First-principles data

Calculations on GdPt₄In intermetallic in F4̄3m, No. 216 with DFT-PBEsol yield a V/N of 18.0 A^3/atom.

With GFN1-xTB (tight binding), we obtain for Si₂GeSn in Pmma, No. 51 a V/N of 24.8 A^3/atom.

Calculations on LiOsCa2O6 in Fm-3m (at 12 GPa) with PET-OMAD-S (machine-learned potential) yield a V/N of 10.1 A^3/atom.

With SevenNet-l3i5 (machine-learned potential), we obtain for CoCuIn intermetallic in P3m1, No. 156 a V/N of 14.6 A^3/atom.

With DFT (LDA), we obtain for BAlNSb in R3m, No. 160 (at 4 GPa) a V/N of 12.9 A^3/atom.

With DFT-PBE, we obtain for the palladium cadmium arsenide Pd₅CdAs in P4/mmm, No. 123 (-2.25% uniaxial strain along [001]) a V/N of 16.5 A^3/atom.

Calculations on NbSeS in P6̄m2, No. 187 with PBE+D3(BJ) yield a V/N of 19.9 A^3/atom.

With SevenNet-l3i5+D3(BJ) (machine-learned potential), we obtain for ZrGeSi₄N₈ in R3m, No. 160 (+2% biaxial strain in the (11-20) plane) a V/N of 9.8 A^3/atom.

With PET-OMat-S (machine-learned potential), we obtain for the palladium iridium platinum germanide Pd₃IrPt₂Ge₃ in Pm, No. 6 (-1.5% biaxial strain in the (010) plane) a V/N of 15.5 A^3/atom.

Calculations on the hafnium zirconium oxide HfZrO₄ in P4̄m2, No. 115 with DFT-PBE yield a V/N of 11.4 A^3/atom.

Calculations on SnSiO₄ in P6₃mc, No. 186 with DFT-r2SCAN yield a V/N of 22.2 A^3/atom.

Calculations on the ruthenium cobalt silicide RuCo₂Si₆ in P3̄m1, No. 164 (-1.5% uniaxial strain along [0001]) with DFT-PBEsol yield a V/N of 13.2 A^3/atom.

Calculations on TaNbCN in R3m, No. 160 with DFT-PBE yield a V/N of 11.1 A^3/atom.

With DFT-PBEsol, we obtain for the hafnium titanium vanadium nitride Hf₂Ti₂VN₅ in C2/m, No. 12 a V/N of 10.1 A^3/atom.

With PBE+SOC, we obtain for the titanium tungsten oxide TiWO₅ in I4mm, No. 107 (at 20 GPa) a V/N of 14.6 A^3/atom.

Calculations on Mg3Pd3As4 in P-43m (+1.6% uniaxial strain along [111]) with MACE-MPA-0 (machine-learned potential) yield a V/N of 21.5 A^3/atom.

Calculations on the calcium silver arsenide CaAgAs in P6̄2m, No. 189 (+0.8% biaxial strain in the (0001) plane) with PBE+D3(BJ) yield a V/N of 21.1 A^3/atom. Measurements on unstrained CaAgAs (P-62m) find a volume of 21.32 Å³/atom (diffraction).

Calculations on L11 NiCu in R3̄m, No. 166 with SevenNet-0 (machine-learned potential) yield a V/N of 11.2 A^3/atom.

With MACE-MPA-0 (machine-learned potential), we obtain for the titanium cobalt germanide TiCoGe in P6̄2m, No. 189 (+0.75% biaxial strain in the (0001) plane) a V/N of 13.9 A^3/atom.

Calculations on L10 NiFe (at 1.5 GPa) with DFT-PBEsol yield a V/N of 10.7 A^3/atom. In the lab, NiFe (P4/mmm) at ambient pressure shows a volume of 11.49 Å³/atom (diffraction).

Calculations on ZnGeO₂ in C2/m, No. 12 with rev-vdW-DF2 yield a V/N of 12.0 A^3/atom.

With PBE+D3, we obtain for the indium gallium arsenide In₂GaAs₃ in I4̄m2, No. 119 (+1.5% biaxial strain in the (001) plane) a V/N of 27.8 A^3/atom.

With DFT-r2SCAN, we obtain for TaTiNb₂Cu₄ intermetallic in P4mm, No. 99 (at 8 GPa) a V/N of 14.2 A^3/atom.

With DFT-PBE, we obtain for the palladium gallium bismuth sulfide Pd₃GaBiS₂ in R3̄m, No. 166 (-3% biaxial strain in the (10-10) plane) a V/N of 19.0 A^3/atom.